DFT results

Compound	Symmetry	Case	Theory	Remark	Maximum zone-center phonon frequency (no LO-TO splitting) [cm⁻¹]	observed
TiMoSi	P4/nmm	-	r²SCAN	without LO-TO splitting	396	-
In4NP2As	R3m	-	HSE	without LO-TO splitting	514	-
LiCu2BiS4	I-42m	under biaxial strain of +1.5% in the (001) plane	PET-MAD-S 1.6 (machine-learned potential)	without LO-TO splitting	369	-
Pb5SSe3Te	I4mm	uniaxial strain ε = -1.5% along [001]	GFN1-xTB (tight binding)	without LO-TO splitting	268	-
Ba4P2O	Cmce	-0.5% biaxial strain in the (001) plane	GGA-PBEsol	without LO-TO splitting	386	-
Sc2RuIn	P4/mmm	at 4.5 gigapascals	PET-OMAD-S (machine-learned potential)	without LO-TO splitting	308	-
LaBiGa2O6	R3	-	SevenNet-l3i5 (machine-learned potential)	without LO-TO splitting	635	-
B20 MnSi	P213	+1.5% biaxial strain in the (001) plane	r²SCAN	without LO-TO splitting	433	unstrained MnSi (P213): highest zone-centre phonon = 452 cm⁻¹ (single crystal, 17 K, Raman scattering)
InMnP	P4/nmm	-	MACE-MPA-0 (machine-learned potential)	without LO-TO splitting	302	-
PtGe2 (platinum digermanide)	Fm-3m	-	HSE	without LO-TO splitting	175	-
Hg2Mg4S3Se3	P3m1	-	SOGGA	without LO-TO splitting	378	-
Ti7Cr	Cmmm	-	HSE	without LO-TO splitting	296	-
Be2Mg3Se5	R3m	-	GGA-PBEsol	without LO-TO splitting	542	-
AuSn2Sb	R-3m	under biaxial strain of +3% in the (0001) plane	GGA-PBEsol	without LO-TO splitting	121	-
SrHfAu2	P4/mmm	at the lattice parameters of SrHfPd2	SevenNet-l3i5 (machine-learned potential)	without LO-TO splitting	154	-
KCl2	C2/m	-	HSE	without LO-TO splitting	461	-